DFT results

Compound & Space group & Case & Theory & Remark & Result & experimental value \\
\hline
lead oxide PbO & - & atomically thin sheet & DFT-PBE & - & EA 1.99 eV & - \\
CsKNiF6 & F-43m & - & DFT-PBEsol & - & formation energy from the elements -2.23 eV/atom & - \\
orthorhombic indium gallium phosphide In₃GaP₄ & No. 38 & Amm2 order & DFT-PBEsol & - & lattice parameter along the a axis 4.075 Å; unit-cell edge length b 8.161 Å; lattice parameter c 11.56 Å; density ρ 4.649 g cm⁻³; average nearest-neighbor distance 2.453 Å & - \\
monoclinic palladium cobalt nickel silicide Pd₃Co₂NiSi₃ & No. 6 & - & DFT-PBEsol & - & net spin moment 0.09 μB per atom & - \\
Ag2CuPb & Pmn21 & on the lattice of Ag2CuSn & DFT-PBEsol & - & DOS near EF (about ±0.2 eV) 0.265 states/eV per atom & - \\
orthorhombic gold tin germanide Au₆SnGe & No. 25 & - & PW91 & - & calculated band gap 0.00 eV & - \\
hexagonal chromium phosphide CrP & No. 194 & started as wurtzite & DFT-PBEsol & - & net spin moment 0.57 μB per atom & - \\
monoclinic lithium copper cobalt oxide Li₄CuCoO₄ & No. 10 & - & DFT-PBEsol & - & largest on-site spin moment 0.985 μB & - \\
CsCl-type PdMg & Pm-3m & - & DFT (LDA) & - & cell volume per atom 14.9 A^3/atom & volume = 15.78 Å³/atom (diffraction) \\
trigonal SnSi₃C₂Ge₂ & No. 156 & - & DFT (LDA) & - & formation energy from the elements 0.45 eV/atom & - \\
rhombohedral InAlPAs & No. 160 & -0.5% biaxial strain in the (0001) plane & DFT (LDA) & without LO-TO splitting & ω_max(Γ) 391 cm-1 & - \\
monoclinic Sn₂Sb₂Se₅ & No. 8 & - & DFT (LDA) & - & formation energy from the elements -0.25 eV/atom & Sn2Sb2Se5 (phase not stated): formation enthalpy = -338.6 kJ/mol (298 K, EMF) \\
hexagonal barium strontium tantalum oxide Ba₃SrTa₂O₉ & No. 194 & - & DFT-PBEsol & - & calculated lowest direct band-gap energy E_dir 3.913 eV & - \\
TaNbCo4 & R-3m & +1.5% biaxial strain in the (0001) plane & DFT-PBEsol & - & DOS near EF (about ±0.4 eV) 1.497 states/eV per atom; spin polarization near the Fermi level -7.04 %; largest on-site spin moment 0.320 μB; average in-plane stress (σxx + σyy)/2 (tensile > 0) 7.143 GPa & - \\
Er3CoZn10 & Immm & - & DFT-PBE & - & lattice parameter along the a axis 4.352 Å; unit-cell edge length b 8.708 Å; lattice parameter c 12.76 Å & - \\
Ga5AlP5Sb & P3m1 & - & PET-OMat-S (machine-learned potential) & - & modulus of rigidity (Hill average) 40.82 GPa; VRH Young's modulus 102.0 GPa; elastic stiffness c11 123.1 GPa; elastic stiffness c12 44.37 GPa; elastic stiffness c13 31.38 GPa; elastic stiffness c33 149.2 GPa & - \\